{"compound": "potassium titanium lead oxide (KTi2PbO6)", "space_group": "C2/c", "method": "PBEsol", "formation energy [eV/atom]": -2.39}
{"compound": "Nb6FeBi2", "space_group": "P-62m", "system": "-3% biaxial strain in the (11-20) plane", "method": "HSEsol+SOC", "calculated band gap [eV]": 0.00}
{"compound": "MgIn2Se4", "space_group": "P-42m", "method": "LDA", "remark": "doubtful: it includes the strain energy of another functional's geometry", "formation energy [eV/atom]": -0.69}
{"compound": "CmO2", "space_group": "Fm-3m", "method": "HSE06", "net magnetic moment [μB/atom]": 2.00}
{"compound": "NaP3O8", "space_group": "C2/m", "system": "-3% uniaxial strain along [001], other dimensions held", "method": "HSE06", "mean distance to the nearest neighbour [Å]": 1.597, "shortest distance from P to its first shell of neighbours [Å]": 1.460, "longest distance from P to its first shell of neighbours [Å]": 1.693}
{"compound": "CrCo4Ga3 intermetallic", "space_group": "P4/mmm", "system": "at 12 GPa", "method": "r²SCAN", "net magnetic moment [μB/atom]": 0.48, "experimental value": "CoCr0.25Ga0.75 (alloy) at ambient pressure: saturation moment per atom 0.35 μB (0 K, quenched, bulk magnetic measurements)"}
{"compound": "Fe2Co3Pd4 intermetallic", "space_group": "C2/m", "method": "r²SCAN", "volume [Å³/atom]": 13.2}
{"compound": "manganese bismuth sulfide (MnBi2S4)", "space_group": "C2/m", "system": "ferromagnetic configuration", "method": "PBEsol", "formation energy [eV/atom]": -0.44}
{"compound": "Zn3GeS4", "space_group": "Pmm2", "method": "HISS", "calculated band gap [eV]": 1.85}
{"compound": "Cu2MgSiSe4", "space_group": "I-42m", "method": "r²SCAN", "bulk modulus [GPa]": 67}
{"compound": "Mg3Hg2S4Se", "space_group": "R3m", "method": "WC", "remark": "doubtful: the differences between the cells may be largely numerical noise or rounding", "mean electron effective mass [m_e]": 0.11}
{"compound": "SiO2", "space_group": "P6222", "system": "+1.6% uniaxial strain along [0001]", "method": "r²SCAN", "volume [Å³/atom]": 13.7, "experimental value": "unstrained SiO2 (P6222): volume 13.23 Å³/atom (diffraction)"}
{"compound": "barium osmium nitride (Ba2OsN2)", "space_group": "I4/mmm", "method": "r²SCAN", "elastic Debye temperature [K]": 227.8}
{"compound": "RhSbS", "space_group": "Pmn2_1", "system": "-1.5% strain applied along the [100] axis", "method": "MACE-MPA-0 (machine-learned potential)", "volume [Å³/atom]": 19.5}
{"compound": "LiAg2BiCl6", "space_group": "R3", "method": "SCAN", "calculated band gap [eV]": 3.27}
{"compound": "C14H14N4O6", "space_group": "P-1", "system": "-1.5% strain applied along the [100] axis", "method": "rVV10", "lowest optical phonon at the zone centre (negative if imaginary) [cm⁻¹]": 39.72}
{"compound": "palladium boride (Pd4B)", "space_group": "R-3m", "method": "r²SCAN", "density [g/cm³]": 10.47, "mean distance to the nearest neighbour [Å]": 2.243, "lattice constant a [Å]": 5.582, "lattice constant c [Å]": 15.39, "mean distance from the Pd site to its first shell of neighbours [Å]": 2.553}
{"compound": "SnZnAg2S2Te2", "space_group": "Ama2", "method": "PBEsol", "formation energy [eV/atom]": -0.19}
{"compound": "Bi4Zr3O12", "space_group": "I4/mmm", "method": "MACE-MPA-0+D3(BJ) (machine-learned potential)", "remark": "without LO-TO splitting", "highest zone-center phonon frequency [cm-1]": 696}
{"compound": "potassium scandium thallium iodide (K2ScTlI6)", "space_group": "R3", "method": "PBEsol", "remark": "doubtful", "hole mass (harmonic mean over directions) [m_e]": 1.234}
{"compound": "zirconium vanadium selenide (ZrV2Se4)", "space_group": "Cm", "method": "PBEsol", "net magnetic moment [μB/atom]": 0.07}
{"compound": "SnGeSi4", "space_group": "Cm", "method": "r²SCAN", "formation energy [eV/atom]": 0.07}
{"compound": "Al2Ag2NiRhTi2", "space_group": "P4mm", "method": "PET-OMat-S (machine-learned potential)", "volume [Å³/atom]": 15.4}
{"compound": "CdLi2SiS2Se2", "space_group": "C2", "method": "r²SCAN", "hole mass (harmonic mean over directions) [m_e]": 1.354, "shear modulus (Hill average) [GPa]": 18.91, "Young's modulus (Hill average) [GPa]": 49.40, "Poisson's ratio (Hill average)": 0.306, "longitudinal speed of sound in a polycrystal [km/s]": 4.377}
{"compound": "cadmium mercury zinc selenide (Cd2HgZn2Se5)", "space_group": "R3m", "method": "SevenNet-l3i5 (machine-learned potential)", "elastic constant C44 [GPa]": 13.66, "Poisson's ratio (Hill average)": 0.350, "longitudinal speed of sound in a polycrystal [km/s]": 3.473, "transverse speed of sound in a polycrystal [km/s]": 1.670, "elastic Debye temperature [K]": 185.1}
{"compound": "higher manganese silicide Mn4Si7", "system": "+1.6% strain applied along the [001] axis", "method": "HISS", "remark": "doubtful", "hole mass (harmonic mean over directions) [m_e]": 1.033}
{"compound": "SiSe", "space_group": "Cmc2_1", "method": "BEEF-vdW", "volume [Å³/atom]": 26.9}
{"compound": "C2H6N4Se2", "space_group": "P2_1/c", "method": "HSE06+D3(BJ)", "calculated smallest direct gap [eV]": 2.153, "hole mass (harmonic mean over directions) [m_e]": 1.308}
{"compound": "Hg3Cd3SSe5", "space_group": "Cm", "method": "GW (G₀W₀@r²SCAN)", "calculated smallest direct gap [eV]": 0.434}
{"compound": "Al2GaB2Sb5", "space_group": "R3m", "system": "ordering with R3m symmetry, 10% of pairs unlike", "method": "PBEsol", "volume [Å³/atom]": 24.4}
{"compound": "BiLuC3N6", "space_group": "R3", "system": "ε_biax = -2% in the (0001) plane", "method": "HLE16", "mean electron effective mass [m_e]": 1.17}
{"compound": "barium molybdenum chloride (BaMoCl6)", "space_group": "R-3", "method": "r²SCAN", "volume [Å³/atom]": 28.9}